{"formula": "ordered Cd0.5Hg0.5Te", "sg": "R3m", "case": "-1.5% uniaxial strain along [1-100]", "xc": "GGA-PBEsol", "volume per atom [A^3/atom]": 34.3}
{"formula": "hessite (Ag2Te)", "xc": "r2SCAN+rVV10", "volume per atom [A^3/atom]": 22.6, "experiment": "volume 22.58 Å³/atom (295 K, diffraction)"}